cubic Ag₃TlTiS₄ [P4̄3m, #215] by r2SCAN meta-GGA -> cell volume per atom 26.0 Å³ per atom
monoclinic gallium sesquisulfide [Cc, #9] by PET-MAD-S 1.6 (machine-learned potential) -> cell volume per atom 21.9 Å³ per atom; vs lab value: volume = 21.34 Å³/atom (294 K, diffraction)
Au7Sn [Fm-3m] by HSE06 hybrid DFT -> cell volume per atom 18.2 Å³ per atom
tetragonal Ru₃PtCu₂Al₆ [I4mm, #107] by DFT (PBEsol) -> cell volume per atom 13.2 Å³ per atom
triclinic Cs₂ZrBr₃Cl₃ [P1, #1] by r2SCAN meta-GGA -> cell volume per atom 34.1 Å³ per atom
orthorhombic GaB₄P₄Sb [Imm2, #44] by HSE06 hybrid DFT -> cell volume per atom 14.3 Å³ per atom
tetragonal La₂Cu₂GeSi [P4mm, #99] by r2SCAN meta-GGA -> cell volume per atom 21.5 Å³ per atom
stannite Cu₂CdSiTe₄, biaxially strained by +1.5% in the (001) plane by DFT (PBEsol) -> cell volume per atom 27.6 Å³ per atom
rock-salt titanium monocarbide, under uniaxial strain of +1.5% in the [110] direction by PET-OMat-S (machine-learned potential) -> cell volume per atom 10.3 Å³ per atom; vs lab value: unstrained TiC (Fm-3m): volume = 10.13 Å³/atom (diffraction)
PtZn2Au [P4/mmm] by HSE06 hybrid DFT -> cell volume per atom 15.1 Å³ per atom
tetragonal Ti₂MoPt [P4/mmm, #123] by HISS -> cell volume per atom 15.4 Å³ per atom
rhombohedral CaScSeS [R3m, #160] by r2SCAN meta-GGA -> cell volume per atom 21.3 Å³ per atom